First-principles data

K₂ScTe₂ (space group P3̄m1, No. 164) by r2SCAN+rVV10 => volume 39.0 Å³/atom
CuAu-ordered AgInSe₂ (space group P4̄m2, No. 115) by r2SCANh => volume 27.9 Å³/atom [lab value: AgInSe2 (I-42d): volume = 27.27 Å³/atom (diffraction)]
MgHgTe2 (space group Pmc21) by r2SCAN+rVV10 => volume 34.1 Å³/atom
Ag₃O₄V (space group P4̄3n, No. 218) by r2SCAN => volume 14.2 Å³/atom [lab value: Ag3O4V (C2/c): volume = 14.58 Å³/atom (100 K, diffraction)]
Li₃Mn₅Pt₄Sn₄ (space group P4̄3m, No. 215) by r2SCAN => volume 16.1 Å³/atom
Ca3MgSnTe5 (space group P63mc) by r2SCAN+rVV10 => volume 30.9 Å³/atom
AlRu₂Ti (space group I4/mmm, No. 139) by r2SCAN => volume 13.8 Å³/atom
Pb4MgO5 (space group I-4) by r2SCAN+rVV10 => volume 18.2 Å³/atom
H₃HfNi (space group R3̄c, No. 167) by r2SCAN => volume 7.5 Å³/atom
As₃Cu₂Mn₃O₁₂ (space group C2/c, No. 15) by r2SCAN+U => volume 12.7 Å³/atom
HfNiO₂₈Ti₁₂ (space group C2/m, No. 12) by r2SCAN+U => volume 10.5 Å³/atom
Al₂As₄GeHg (space group Pmn2₁, No. 31) by r2SCAN+rVV10 => volume 23.7 Å³/atom
Cs2CaCl4 (space group P21/c), no spin by r2SCAN => volume 38.2 Å³/atom
Au₈BaGe₈LaSc₆ (space group P3, No. 143) by r2SCAN => volume 20.4 Å³/atom
InLiSe₂ (space group R3̄m, No. 166) by r2SCAN+rVV10 => volume 21.3 Å³/atom
BiNaS₂ (space group Fdd2, No. 43) by r2SCAN+rVV10 => volume 23.5 Å³/atom
AlFeN₂ (space group Pna2₁, No. 33) by r2SCAN => volume 10.9 Å³/atom
La₂O₇RhTa (space group Imma, No. 74) by r2SCAN => volume 13.4 Å³/atom
Ag₃CaF₆ (space group C2/m, No. 12) by r2SCAN => volume 15.4 Å³/atom
K₂O₉Si₄ (space group P6₃/m, No. 176) by HSEsol => volume 11.8 Å³/atom [lab value: volume = 12.00 Å³/atom (diffraction)]
scheelite-type AsO₄Y by r2SCAN => volume 11.7 Å³/atom [lab value: AsO4Y (I41/amd): volume = 12.40 Å³/atom (diffraction)]
MgAl2Si10O24 (space group P1) by r2SCAN => volume 18.4 Å³/atom
ZrCuSiAs-type AsLaOZn by r2SCAN+rVV10 => volume 18.8 Å³/atom
Ge₂NaNb₂OZr₂ (space group P4/nmm, No. 129) by r2SCAN => volume 17.9 Å³/atom
AuGaZr (space group P6̄m2, No. 187) by r2SCAN => volume 18.5 Å³/atom
Cu₃N₈S₆Zr₈ (space group R3̄m, No. 166) by r2SCAN => volume 14.7 Å³/atom
LaO₆Ra₂Sb (space group Fm3̄m, No. 225) by r2SCAN => volume 16.7 Å³/atom
epsilon-GaSe by optB86b-vdW => volume 24.9 Å³/atom [lab value: volume = 24.14 Å³/atom (diffraction)]
BeAl15Hf7O36(AsO4) (space group P1) by r2SCAN0 => volume 10.9 Å³/atom
Mo₂O₃₇Zr₃₄ (space group Amm2, No. 38) by r2SCAN => volume 12.7 Å³/atom
Mg3InGaO6 (space group R3m) by r2SCAN => volume 11.7 Å³/atom
Ce3Ni3Sb4 (space group I-43d) by r2SCAN+rVV10 => volume 21.1 Å³/atom